DFT results

Compound	Symmetry	Case	experiment	Functional	Remark	Result
PdCu3InBi	P-6m2	-	-	PET-MAD-S 1.6 (machine-learned potential)	-	formation energy 0.08 eV/atom
wurtzite AlN	P63mc	-2% uniaxial strain along [0001]	AlN (F-43m): highest zone-centre phonon 646 cm⁻¹ (film, infrared spectroscopic ellipsometry)	MEAM (force field)	without LO-TO splitting	highest zone-center phonon frequency 790 cm-1